Calculated properties

| crystal | space group | system | functional | V/N [Å3/atom] | experiment |
|---|---|---|---|---|---|
| ordered Sn$_{0.3}$Ge$_{0.7}$ | I$\bar{4}$m2 | - | DFT (PBEsol) | 26 | - |
| PtIrRuMo3 | Amm2, orthorhombic | -2.4% [001] uniaxial strain | DFT (r2SCAN) | 15 | - |
| Zr$_2$BC | Cmcm | - | PET-OMat-S (machine-learned potential) | 13 | - |
| UPd2Si2 | I4/mmm | - | DFT (PBEsol) | 16 | volume = 17.67 Å³/atom (diffraction) |
| zircon-type GdVO$_4$ | - | under uniaxial strain of -2.4% in the [001] direction | MACE-MPA-0+D3(BJ) (machine-learned potential) | 14 | unstrained GdVO4 (I41/amd): volume = 13.63 Å³/atom (diffraction) |
| Al$_5$InN$_2$As$_4$ | P3m1 | - | DFT (PBEsol) | 19 | - |
| La4In2O | I4/mmm | - | DFT (LDA) | 28 | - |
| KNbO$_3$ | Pm$\bar{3}$m | - | MACE-MPA-0 (machine-learned potential) | 13 | KNbO3 (P4mm): volume = 12.98 Å³/atom (diffraction) |
| Ga$_6$AsP$_5$ | C222 | under uniaxial strain of -0.8% in the [010] direction | DFT (PBEsol) | 20 | - |
| LiNbPt$_2$ | P4/mmm | - | TPSS | 15 | - |
| CH$_7$N$_7$O$_4$ | Pc | - | DFT (LDA) | 8 | volume = 9.59 Å³/atom (293 K, diffraction) |
| La$_3$CuZrS$_7$ | P6$_3$ | ε$_{biax}$ = +1.2% in the (10$\bar{1}$0) plane | DFT (PBEsol) | 23 | - |